First-principles data

Q: What does DFT (r2SCAN) give for Ba3SrTa2O9 [P-3m1] ((10-10) biaxial strain, ε = +1.2%) (remark: without LO-TO splitting)?
A: The ω_max(Γ) is 829 1/cm.

Task: estimate the MACE-MPA-0+D3(BJ) (machine-learned potential) result for Sb4Se3 [R-3m] (-1% uniaxial strain along [1-100]) (remark: without LO-TO splitting).
Answer: ω_max(Γ) 178 1/cm

Q: What does HSE06+D3(BJ) give for TiPtSTe3 [Pm] (remark: without LO-TO splitting)?
A: The ω_max(Γ) is 362 1/cm.

Task: estimate the DFT (r2SCAN) result for MgCdSi2P4 [I-4] (+2.4% biaxial strain in the (001) plane, other dimensions held) (remark: without LO-TO splitting).
Answer: ω_max(Γ) 452 1/cm

Task: estimate the DFT (r2SCAN) result for AlBN2 [P-4m2] (under 5 GPa pressure) (remark: without LO-TO splitting).
Answer: ω_max(Γ) 1104 1/cm

Q: What does HSE12 give for EuC2 [I4/mmm] (remark: without LO-TO splitting)?
A: The ω_max(Γ) is 1939 1/cm.
Measurements on EuC2 (C2/c) find a highest zone-centre phonon of 1837 cm⁻¹ (powder, Raman).

Q: What does DFT (r2SCAN) give for Ca2OPo [P4/nmm] (remark: without LO-TO splitting)?
A: The ω_max(Γ) is 411 1/cm.

Q: What does DFT (PBEsol) give for Ba2ZnSbO6 [Fm-3m] (remark: without LO-TO splitting)?
A: The ω_max(Γ) is 647 1/cm.

Task: estimate the hybrid DFT (HSE06) result for Sc2PBi [P6_3/mmc] (remark: without LO-TO splitting).
Answer: ω_max(Γ) 293 1/cm

Q: What does DFT (r2SCAN) give for In4GaPSb4 [R3m] (remark: without LO-TO splitting)?
A: The ω_max(Γ) is 300 1/cm.

Q: What does DFT (PBEsol) give for Fe2CoPtNi2 [P4mm] ((110) biaxial strain, ε = -1.6%) (remark: without LO-TO splitting)?
A: The ω_max(Γ) is 295 1/cm.

Q: What does Stillinger-Weber (force field) give for ordered Cd0.75Zn0.25Te [I-42m] (remark: without LO-TO splitting)?
A: The ω_max(Γ) is 252 1/cm.